Computed values

PBEsol gives Ti6InGaN2 (space group Fm-3m) an isotropic aggregate V_S of 2.245 km s⁻¹ and a Debye temperature from elastic constants of 315.6 K.

r2SCAN gives Y3RuZn2 (space group P4/mmm) a ρλ along the c-axis of 13.52 10⁻¹⁶ Ω m².

r²SCAN-L gives ordered InAs0.5P0.5 (space group P4/mmm) a V/N of 22.1 Å³ per atom.

r2SCAN predicts that Sc4Sb3Se (space group Pmm2) has a V/N of 24.8 Å³ per atom.

HSE06 predicts that Co4ZrTaSi4 (space group Cmmm) has a V/N of 12.7 Å³ per atom.

PBEsol gives Sr2F2ClBr (space group P4mm) an incompressibility of 48 GPa.

HSE06 gives hcp Ir (space group P63/mmc) a N(E) within ~0.2 eV of E_F of 0.912 states/eV per atom.

PBEsol gives La2Ru3Mn (space group R-3m) an isotropic aggregate V_S of 1.325 km s⁻¹ and a Debye temperature from elastic constants of 171.1 K.

EV93 gives Y2O2Te (space group I4/mmm) (+1.6% [100] uniaxial strain, lateral dimensions fixed) a computed VBM–CBM gap of 1.08 eV.

r2SCAN gives KRuF6 (space group R-3) a formation energy from the elements of -2.36 eV atom⁻¹.

r2SCAN gives LiFeCl6 (space group P-1) (on the lattice of LiRuCl6) a maximum phonon frequency at Γ (simulation cell) of 336.0 1/cm and a maximum local spin moment of 2.727 μ_B.

HSE06 predicts that Ba2Nb2O7 (space group C2/m) (under 12 GPa) has a computed VBM–CBM gap of 4.47 eV.

MS-PBEl gives SnTe3 (space group P4/mmm) (remark: doubtful) a N(E) within ~0.2 eV of E_F of 0.511 states/eV per atom and a Fermi velocity averaged over the Fermi surface of 9.495 10⁵ m/s.

r²SCAN+D3(BJ) predicts that TaF4 (space group I4/mmm) (-3% biaxial (001) strain at constant perpendicular cell length) has a nearest-neighbor distance averaged over all atoms of 1.926 angstrom, a shortest bond length from F to its first coordination sphere of 1.896 angstrom and a largest F–ligand distance in the first coordination shell of 1.971 angstrom.

WC gives Ba2SrNa (space group F-43m) (constrained to the Ba2SrCa lattice) a N(E) within ~0.2 eV of E_F of 1.520 states/eV per atom.

r²SCAN+D3(BJ) predicts that Ca2CdIBr5 (space group Cm) (+2.4% strain applied along the [010] axis) (remark: without LO-TO splitting) has a top zone-centre optical mode of 233 1/cm.

PET-OMat-S (machine-learned potential) predicts that Zr5Cr (space group P4/mmm) has a Hill-averaged shear modulus G_H of 17.77 GPa, an isotropic Young's modulus in the Voigt–Reuss–Hill (VRH) scheme of 49.94 GPa, a stiffness matrix element C11 of 132.5 GPa, a stiffness matrix element C12 of 66.79 GPa, a stiffness matrix element C13 of 70.02 GPa and a stiffness matrix element C33 of 115.8 GPa.

PBEsol0 gives SrCaAu2As2 (space group Imm2) a V/N of 22.9 Å³ per atom.

vdW-DF2 gives NaAgC2 (space group P4/mmm) a lowest zone-center optical phonon frequency (negative if imaginary) of 98.73 1/cm.

r2SCAN predicts that W2CoNi (space group Pmm2) (constrained to the W2RuNi lattice) has a nearest-neighbor distance averaged over all atoms of 2.651 angstrom and an average distance from the Co site to its 12 nearest neighbors of 2.697 angstrom.

EAM (force field) gives Zr4CuPd3Al4 (space group P2/m) an incompressibility of 133 GPa.

LDA predicts that Ti2Sn (space group P63/mmc) ((0001) biaxial strain, ε = +3%) has a N(E) within ~0.2 eV of E_F of 0.662 states/eV per atom, a strain energy per atom of 27.69 meV/atom and an average in-plane stress (σ_xx + σ_yy)/2 (tensile > 0) of 8.599 GPa.

r2SCAN gives Hf4N (space group Cmmm) a formation energy from the elements of -0.81 eV atom⁻¹.

MS0 predicts that YZrN2 (space group R-3m) has a formation energy from the elements of -1.86 eV atom⁻¹.

SevenNet-l3i5+D3(BJ) (machine-learned potential) gives SiP (space group R3m) a V/N of 19.6 Å³ per atom. Measurements on SiP (Cmc21) find a volume of 20.64 Å³/atom (293 K, diffraction).

MACE-MPA-0 (machine-learned potential) predicts that Zr4Ta4CuAu3 (space group I4mm) has an incompressibility of 144 GPa.

rSCAN gives Ga3BP4 (space group P-4m2) ((001) biaxial strain, ε = +0.75%) a strain energy per atom of 1.213 meV/atom and an average in-plane stress (σ_xx + σ_yy)/2 (tensile > 0) of 1.469 GPa.

LDA predicts that Ir4Cu5Pd (space group P2/m) has a N(E) within ~0.4 eV of E_F of 0.661 states/eV per atom and an enthalpy of mixing ΔH_mix from the R-3m end members Ir2Pd3 and Ir2Cu3 of -32.32 meV/atom.

rVV10 gives Y4Sb2S3 (space group P-3m1) (on the lattice of Bi4Sb2S3) a lowest zone-center optical phonon frequency (negative if imaginary) of 30.35 1/cm.

PET-OMat-S (machine-learned potential) gives Sc2Se2Te (space group Immm) ((100) biaxial strain, ε = +0.5%) a V/N of 27.4 Å³ per atom.

r2SCAN predicts that TiVAl6 (space group P4/mmm) has a 300 K lattice-scattering resistivity in the basal plane of 17.74 μΩ cm, a phonon-limited resistivity along the c axis at 300 K of 23.67 μΩ cm, a λ of 0.112 and an electron mean free path at 300 K of 14.87 nm.

OFR2 gives zinc-blende CdTe a V/N of 34.2 Å³ per atom. Measurements on CdTe (F-43m) find a volume of 34.01 Å³/atom (diffraction).